{"formula": "Mg3Y3PtCuAl", "sg": "P-6", "xc": "WC", "remark": "doubtful: it includes the strain energy of another functional's geometry", "E_form [eV atom⁻¹]": -0.5}
{"formula": "PbCsGeO3F", "sg": "P-6m2, #187", "xc": "DFT (r2SCAN)", "E_form [eV atom⁻¹]": -1.7}
{"formula": "MoCs3O3H3", "sg": "R3, #146", "xc": "AM05", "remark": "doubtful: it includes the strain energy of another functional's geometry", "E_form [eV atom⁻¹]": -1.3}
{"formula": "Ga2Au3Sr", "sg": "P6/mmm, #191", "xc": "DFT-LDA", "E_form [eV atom⁻¹]": -0.5}
{"formula": "Na3SbTe4", "sg": "I-43m, #217", "xc": "PBEsol+D3(BJ)", "E_form [eV atom⁻¹]": -0.5}
{"formula": "Co3AlCu3", "sg": "Imm2", "xc": "PET-OMat-S (machine-learned potential)", "E_form [eV atom⁻¹]": 0.0}
{"formula": "Ta4AuC2Bi", "sg": "P-6m2, #187", "xc": "DFT (r2SCAN)", "E_form [eV atom⁻¹]": -0.3}
{"formula": "CdZnGe2As4", "sg": "P1, #1", "xc": "PET-OMat-S (machine-learned potential)", "E_form [eV atom⁻¹]": -0.1}
{"formula": "Mo3SnSe2Te6", "sg": "P3m1, #156", "xc": "hybrid DFT (HSE06)", "remark": "doubtful: it includes the strain energy of another functional's geometry", "E_form [eV atom⁻¹]": -0.3}
{"formula": "Al4SbSe3", "sg": "I4/mmm, #139", "xc": "mBEEF", "remark": "doubtful: it includes the strain energy of another functional's geometry", "E_form [eV atom⁻¹]": -0.3}
{"formula": "Zn3Sr2BaO6", "sg": "C2, #5", "xc": "hybrid DFT (HSE06)", "E_form [eV atom⁻¹]": -2.1}
{"formula": "KNa2Cl3", "sg": "P-3m1", "xc": "DFT-LDA", "E_form [eV atom⁻¹]": -2.0}
{"formula": "TaHf3SiGe", "sg": "Aem2, #39", "xc": "optB86b-vdW", "remark": "doubtful: it includes the strain energy of another functional's geometry", "E_form [eV atom⁻¹]": -0.6}
{"formula": "C4H4N6Te5", "sg": "P21/c", "xc": "DFT-LDA", "remark": "doubtful: it includes the strain energy of another functional's geometry", "E_form [eV atom⁻¹]": 0.0}
{"formula": "NiW3MoSi7", "sg": "Pmm2, #25", "xc": "DFT (r2SCAN)", "E_form [eV atom⁻¹]": 0.2}
{"formula": "FeLa2Ge4", "sg": "Amm2, #38", "xc": "DFT (r2SCAN)", "remark": "doubtful", "E_form [eV atom⁻¹]": -0.6}
{"formula": "Ag2Ca", "sg": "P6/mmm, #191", "xc": "DFT (r2SCAN)", "E_form [eV atom⁻¹]": -0.3, "experiment": "Ag2Ca (Imma): formation enthalpy = -72 kJ/mol (by solution calorimetry)"}
{"formula": "GaAuAgBO4", "sg": "I-4, #82", "xc": "DFT (PBEsol)", "E_form [eV atom⁻¹]": -1.2}
{"formula": "nevskite (BiSe)", "sg": "P-3m1", "xc": "DFT-LDA", "E_form [eV atom⁻¹]": -0.3, "experiment": "formation enthalpy = -48.1 kJ/mol (298.15 K, direct synthesis calorimetry)"}
{"formula": "HfTi2CrC4", "sg": "C2/m", "xc": "SOGGA", "remark": "doubtful: it includes the strain energy of another functional's geometry", "E_form [eV atom⁻¹]": -0.6}
{"formula": "AlCd2", "sg": "Immm, #71", "xc": "OFR2", "remark": "doubtful: it includes the strain energy of another functional's geometry", "E_form [eV atom⁻¹]": 0.1}
{"formula": "Co4TaCa2Si3", "sg": "P-4m2, #115", "xc": "hybrid DFT (HSE06)", "E_form [eV atom⁻¹]": -0.2}
{"formula": "Ga2CdAu", "sg": "Cmcm, #63", "xc": "r2SCAN+SOC", "remark": "doubtful: it includes the strain energy of another functional's geometry", "E_form [eV atom⁻¹]": -0.1}
{"formula": "MoHf2SiC4", "sg": "P3m1, #156", "case": "P3m1 order with 10% unlike pairs", "xc": "PET-MAD-S 1.6 (machine-learned potential)", "E_form [eV atom⁻¹]": -0.1}